RbCoNb2O7 (P2/c); PBE+U; largest spin moment on one atom: 0.000 μB
GeZr2O6 (Immm); DFT (LDA); lowest optical phonon at the zone centre (negative if imaginary): -296.7 cm⁻¹
CrFeB8 (P2/m), -1.2% biaxial strain in the (001) plane; LAK (remark: doubtful: the average over energy may be far from the value at the Fermi level itself, and can even change the other way); density of states within about 0.2 eV of the Fermi level: 0.097 states/eV per atom
zuktamrurite (FeP2); DFT (PBE); mean electron mass: 1.31 m_e
Si2GeO6 (C222), +2% biaxial strain in the (010) plane, other dimensions held; DFT (PBEsol) (remark: doubtful); hole mass (harmonic mean over directions): 2.882 m_e
HfWN2 (Cm, no. 8); DFT (PBEsol); density of states within about 0.4 eV of the Fermi level: 0.354 states/eV per atom; energy relative to the C2/m order: 3.291 meV/atom
HfO2 (P42/nmc), +1% biaxial strain in the (110) plane; WC; lowest optical phonon at the zone centre (negative if imaginary): 78.30 cm⁻¹
Ta3NbN4 (C2), +3.38% shear strain between [010] and [100]; mBJ; hole mass (harmonic mean over directions): 0.222 m_e
BaSrZr2O6 (Pmm2, no. 25), -1% uniaxial strain along [010]; rigid-ion Morse (force field) (remark: doubtful); energy relative to the unstrained cell: 1.721 meV/atom; uniaxial stress, positive in tension: -3.853 GPa
SnC2Si9 (P3), -2% biaxial strain in the (0001) plane; DFT (PBEsol); calculated smallest direct gap: 0.954 eV
Au3TaSe3S (R3m, no. 160); RPBE (remark: doubtful: it includes the strain energy of another functional's geometry); energy of formation: -0.35 eV/atom
VAlO3 (R32); DFT (PBE) (remark: doubtful: it includes the strain energy of another functional's geometry); energy of formation: -2.59 eV/atom
In3AlP3As (Aem2, no. 39); GLLB-SC; calculated smallest direct gap: 1.855 eV
IrPdGe (P-62m, no. 189); SevenNet-l3i5 (machine-learned potential); energy of formation: -0.32 eV/atom
GeSi3C3Sn (Pm, no. 6); DFT (PBE); density of states within about 0.2 eV of the Fermi level: 0.096 states/eV per atom
PtCo2NiSi8 (R3m, no. 160); PET-OMat-S (machine-learned potential) (remark: without LO-TO splitting); top optical phonon: 393 cm-1
MnFeSSe, sheet, +2.4% uniaxial strain in its plane, at right angles to a shortest lattice vector, other dimensions held; DFT (PBEsol) (remark: doubtful); work function: 4.56 eV
Fe3GeS4O (P-6m2, no. 187); DFT (PBE); volume: 17.0 Å³/atom
NbSeTe (P-6m2); rev-vdW-DF2; energy of formation: -0.63 eV/atom
MgZn3O4 (P3m1), -3% uniaxial strain along [0001]; DFT (PBE); lowest optical phonon at the zone centre (negative if imaginary): 71.86 cm⁻¹
FeVS2Se2 (P-6m2, no. 187); r2SCAN+rVV10; net moment: 0.44 μB/atom
Mg4S2SeTe (P3m1, no. 156); SevenNet-0+D3(BJ) (machine-learned potential) (remark: without LO-TO splitting); top optical phonon: 369 cm-1
Hg6S2Se3Te (P3m1, no. 156); MACE-MPA-0 (machine-learned potential); bulk modulus: 40 GPa
Hf4ZrC5 (I4/mmm, no. 139), +1.5% biaxial strain in the (001) plane; PET-OMat-S (machine-learned potential); energy relative to the unstrained cell: 9.106 meV/atom; mean in-plane stress, positive in tension: 7.464 GPa
Ba5Bi3 (P63/mcm), +2% uniaxial strain along [1-100], other dimensions held; DFT (PBEsol); mean distance to the nearest neighbour: 3.556 Å; shortest distance from Bi to its first shell of neighbours: 3.498 Å; longest distance from Bi to its first shell of neighbours: 4.523 Å
wurtzite InN (P63mc, no. 186); PW91; volume: 16.4 Å³/atom; vs experiment: volume 15.39 Å³/atom (diffraction)
CoAl (R-3m, no. 166), no spin; DFT (LDA); density of states within about 0.4 eV of the Fermi level: 1.115 states/eV per atom
CaCdBr4 (P2/m), -3% uniaxial strain along [001]; PET-OMAD-S+D3(BJ) (machine-learned potential); volume: 27.8 Å³/atom
Al2AsBi (P-4m2, no. 115); PBE+D3(BJ); bulk modulus: 56 GPa
wurtzite LaN; DFT (PBEsol); volume: 21.3 Å³/atom; vs experiment: LaN (Fm-3m): volume 18.50 Å³/atom (diffraction)
CaZrNi4Ge4 (C2/m), +0.5% biaxial strain in the (100) plane; DFT (PBEsol); lattice constant a: 10.54 Å; lattice constant b: 3.948 Å; lattice constant c: 7.906 Å; density: 7.143 g/cm³; mean distance to the nearest neighbour: 2.444 Å; shortest distance from Ge to its first shell of neighbours: 2.284 Å
Zn3CdS2SeTe (Cm, no. 8), +0.5% biaxial strain in the (001) plane; DFT (r2SCAN); volume: 24.1 Å³/atom